First-principles data

cubic H<sub>6</sub>RuSr<sub>2</sub> [Fm-3m] | optB88-vdW | computed band gap: 2.23 eV
rhombohedral Hg<sub>2</sub>SeTe<sub>4</sub>Zn<sub>3</sub> [R3m] | HISS | computed band gap: 0.70 eV
monoclinic C<sub>4</sub>GeSi<sub>6</sub>Sn [Cm] | r²SCAN | computed band gap: 0.00 eV
Zr2NbRh [P4/mmm], on the lattice of Zr2NbAu | HSE | computed band gap: 0.00 eV
monoclinic SSe<sub>2</sub>Sn<sub>4</sub>Te [P2/m] | HSE | computed band gap: 0.00 eV
rhombohedral CuGeSbTe [R3m], on the lattice of CuGeAsTe | v2-sregTM | computed band gap: 0.00 eV
trigonal C<sub>5</sub>GeSi<sub>5</sub>Sn [P3m1], +1.6% biaxial strain in the (0001) plane | GFN1-xTB (tight binding) | computed band gap: 0.00 eV
monoclinic Hf<sub>2</sub>Se<sub>8</sub>SnZr [C2/m] | vdW-DF | computed band gap: 0.00 eV
La2PdCuGe2 [P-6m2], +1.6% uniaxial strain along [1-100] | MS-PBEl | computed band gap: 0.00 eV
tetragonal As<sub>2</sub>Mg<sub>4</sub>O [I4/mmm] | HSE | computed band gap: 1.79 eV
tetragonal GeSiTi<sub>2</sub>Zr<sub>2</sub> [P4mm], -1% biaxial strain in the (001) plane | HISS | computed band gap: 0.00 eV
orthorhombic GeO<sub>2</sub> [Ima2], +2% uniaxial strain along [100] | TASK | computed band gap: 5.58 eV [measured: unstrained GeO2 (rutile, P42/mnm): band gap 4.6 eV (single crystal, spectroscopic ellipsometry)]
orthorhombic NbRbSe<sub>3</sub> [Cmc2<sub>1</sub>], on the lattice of RbNbS3 | BLYP | computed band gap: 0.00 eV
rhombohedral AsBi<sub>3</sub>Se<sub>6</sub> [R3m], +2% biaxial strain in the (0001) plane | HISS | computed band gap: 0.56 eV
orthorhombic Hf<sub>6</sub>InMo<sub>3</sub>Tl<sub>2</sub> [Cmmm] | HSE03 | computed band gap: 0.00 eV
cubic AlMoNiRu [F-43m], on the lattice of TiRuNiAl | HSE | computed band gap: 0.00 eV
ilmenite-type MnNiO3 [R-3], -2% biaxial strain in the (0001) plane | PBEsol+DMFT | computed band gap: 2.46 eV [measured: MnNiO3 (rhombohedral, R-3): band gap 2.2 eV (nanostructure, UV-visible absorption)]
Y2ZrP3 [I4/mmm], +0.5% biaxial strain in the (001) plane | N12 | computed band gap: 0.00 eV
rhombohedral AlIn<sub>2</sub>N<sub>4</sub>Sc [R3m], +2% biaxial strain in the (0001) plane, other dimensions held | GW (G0W0@PBEsol) | computed band gap: 2.15 eV
tetragonal Ag<sub>2</sub>AsCuSe<sub>4</sub> [I-4] | HSE | computed band gap: 0.62 eV
orthorhombic AlCuSTe [I2<sub>1</sub>2<sub>1</sub>2<sub>1</sub>] | HSE | computed band gap: 1.77 eV
orthorhombic Al<sub>2</sub>Ga<sub>2</sub>PSb<sub>3</sub> [Fmm2] | MS1 | computed band gap: 0.73 eV
monoclinic C<sub>5</sub>Ti<sub>6</sub> [C2/m] | HSE | computed band gap: 0.00 eV
tetragonal Re<sub>3</sub>Si<sub>4</sub> [I4/mmm], at 4 GPa | SG4 | computed band gap: 0.00 eV
orthorhombic V<sub>5</sub>Zr [Cmmm] | HSE (remark: doubtful: it relaxed to a cell whose proportions differ from the given one's by over 8%) | computed band gap: 0.00 eV
orthorhombic InMgScSi [Pmmm], on the lattice of MgScInAl | HSE12s | computed band gap: 0.00 eV
rhombohedral GeMgS<sub>3</sub> [R-3] | GGA-PBEsol | computed band gap: 0.84 eV
trigonal STeZn<sub>2</sub> [P3m1], +2.4% biaxial strain in the (11-20) plane | HISS | computed band gap: 1.25 eV [measured: unstrained ZnS0.5Te0.5 (alloy): band gap 2.36 eV]
tetragonal Ba<sub>4</sub>SrTe<sub>5</sub> [I4/mmm] | HSE | computed band gap: 2.32 eV
Ti6Si2C [P4/mmm] | HSE | computed band gap: 0.00 eV
RbYS2 [R-3m], at 2 GPa | HSE06@PBE | computed band gap: 3.21 eV [measured: RbYS2 (R-3m): band gap 4.04 eV (doped, band edge in photoluminescence excitation)]
Cd3Zn3SeTe5 [P3m1], at 1 GPa | r2SCAN0 | computed band gap: 2.12 eV